First-principles data

compound	symmetry	case	method	remark	result	measured
SiC	P-4m2	-1% biaxial strain parallel to (001)	N12	-	volume 9.8 Å³ per atom	unstrained SiC (R3m): volume 10.36 Å³/atom (diffraction)
In4N3P	Cm	+2.4% biaxial strain parallel to (001)	GFN1-xTB (tight binding)	-	volume 20.1 Å³ per atom	-
chalcopyrite ZnSiP2	I-42d	-2.4% biaxial strain in the (110) plane, other dimensions held	revPBE0	-	calculated smallest direct gap 2.455 eV	unstrained ZnSiP2 (I-42d): smallest direct gap 3.03 eV (80 K, thermoreflection)
Ni-Fe compound Ni3Fe	I4/mmm	-	HSE06	doubtful	formation energy -0.20 eV per atom	-